DFT results

- Ag5CuHf6 in Cmm2, orthorhombic: PBEsol formation energy per atom -0.14 eV/atom
- SnPdZr in F-43m, cubic, ε_biax = +2% in the (111) plane: PBEsol atomic volume 21.4 Å3/atom; vs measured: unstrained SnPdZr (F-43m): volume = 21.05 Å³/atom (diffraction)
- Cu5Co4 in I4/mmm, tetragonal, in the Co4Pt5 lattice: LDA magnetization M 0.75 μB/atom
- AlInAg2Te4 in I-4, tetragonal: HSE06 theoretical Eg^dir 1.479 eV, hole effective mass mh* harmonically averaged over directions 0.294 m_0